Calculated properties

With HSE06@PBE, we obtain for Al6P5As (R3) (on the lattice of Ga6P5As) a calculated band gap of 2.62 eV.
With PBE, we obtain for trigonal Cu2InGaO4 (P-3m1, trigonal) a calculated band gap of 0.33 eV.
With GW (G0W0 from PBE), we obtain for KLiTe (P4/nmm) (+3% biaxial strain in the (001) plane, other dimensions held) a calculated band gap of 3.74 eV.
With PBE+D3(BJ), we obtain for hexagonal SbVSe4 (P63/mmc, hexagonal) a heat of formation of -0.28 eV/atom.
Calculations on t-zirconium(IV) oxide (-2.4% biaxial strain in the (001) plane, other dimensions held) with PBE0@PBE yield a calculated band gap of 6.86 eV. In experiments on unstrained ZrO2 (tetragonal, P42/nmc), the band gap is 5.8 eV.
With MACE-MPA-0+D3(BJ) (machine-learned potential), we obtain for rhombohedral magnesium germanium nitride (R3m, rhombohedral) (+0.8% biaxial strain in the (0001) plane) an atomic volume of 12.3 Å³/atom.
Calculations on CoPtCu (P3m1) with PET-OMat-S (machine-learned potential) (remark: without LO-TO splitting) yield a highest optical phonon frequency at Γ of 253 cm⁻¹.
Calculations on orthorhombic Cd2Mg2S3Se (Pmm2, orthorhombic) with MS2 yield a conduction-band effective mass of 0.22 mₑ.
With LDA, we obtain for monoclinic Au3InSb (P2/m, monoclinic) a heat of formation of 0.00 eV/atom.
With PBEsol, we obtain for cubic NiFe (Pm-3m, cubic) a density of states N(E) averaged over approximately E_F ± 0.2 eV of 1.597 states/eV per atom, an average electron speed at the Fermi level of 2.603 10⁵ m/s, a spin polarization ratio near the Fermi energy of -79.15 % and a highest spin moment of any atom of 2.725 μ_B. When NiFe (alloy, Fm-3m) is measured, the ordered moment is 2.6 μB (for Fe, neutron diffuse scattering).
Calculations on 3C-SiC (F-43m) with PBE yield a ΔE relative to the WZ phase of -2.90 meV atom⁻¹.
Calculations on trigonal InGa3Te2Se2 (P3m1, trigonal) (-1.5% biaxial strain in the (0001) plane) with PBE+D3(BJ) (remark: doubtful: the gap is so narrow that the bands may be crossed or inverted) yield a calculated minimum direct energy gap of 0.026 eV.